First-principles data

We ran GGA-PBEsol on a (100) thin film of Ba$_{3}$Al$_{2}$Sn$_{2}$ (~11 Å thick) and found that its cell parameter a is 5.144 Å, its unit cell dimension b is 20.54 Å, its average distance from each atom to its closest neighbor is 3.048 Å and its vertical height h between the lowest and highest atoms is 9.507 Å.

We ran GGA-PBEsol on Co$_{3}$Pd [P6$_{3}$/mmc] and found that its magnetization M is 1.39 μB per atom.

When a neutral vacancy on the strontium sublattice in SrCu$_{3}$O$_{4}$ [Cmmm] (calculated in a cell of 32 atoms) is calculated with r2SCAN+D3(BJ) (remark: doubtful), the total spin moment m$_{s}$ of the cell is 2 μB and the highest spin moment of any atom is 0.533 μB.

When the Ti$_{2}$Ta$_{2}$Ru$_{3}$Cu(11$\bar{2}$0) surface [R3m] (4.4 Å slab) is calculated with HSE06 hybrid DFT, the D(E) averaged from about 0.2 eV below to about 0.2 eV above E$_{F}$ is 0.749 states/eV per atom.

We ran GGA-PBEsol on Zr$_{2}$Ni$_{7}$ [C2/m] and found that its formation energy per atom is -0.46 eV/atom. In the lab, it shows a formation enthalpy of -365.4 kJ/mol (298 K, direct synthesis calorimetry).

When PtV$_{2}$Te$_{6}$ [C2/m] is calculated with rVV10 (remark: without LO-TO splitting), the highest phonon wavenumber at q = 0 (without LO–TO splitting) is 260 cm^-1.

When a substitutional thallium impurity at the mercury site in Mg$_{2}$HgZnS$_{4}$ [P3m1] (sublattice concentration 1/4) is calculated with Hartree-Fock, the total spin moment m$_{s}$ of the cell is 1 μB and the highest spin moment of any atom is 0.340 μB.

We ran DFT-LDA on a two-dimensional structure of Ca$_{2}$MnI$_{6}$ and found that its VBM depth below vacuum is 6.40 eV.

We ran WC on ZnCdO$_{4}$ [P2$_{1}$/c] and found that its formation energy per atom is -0.77 eV/atom.

When Rh$_{4}$PdAl$_{5}$ [P4/mmm] is calculated with r2SCAN meta-GGA, the D(E) averaged from about 0.4 eV below to about 0.4 eV above E$_{F}$ is 0.285 states/eV per atom.

When a neutral Pd-on-Hf antisite in HfPd3 [Pm-3m] (32-atom cell) is calculated with rev-vdW-DF2 (remark: doubtful), the D(E) averaged from about 0.4 eV below to about 0.4 eV above E$_{F}$ is 0.343 states/eV per atom.

When the Ga$_{2}$Al$_{3}$(10$\bar{1}$1) surface [R$\bar{3}$m] (10.0 Å slab) is calculated with r2SCAN meta-GGA, the D(E) averaged from about 0.2 eV below to about 0.2 eV above E$_{F}$ is 0.387 states/eV per atom.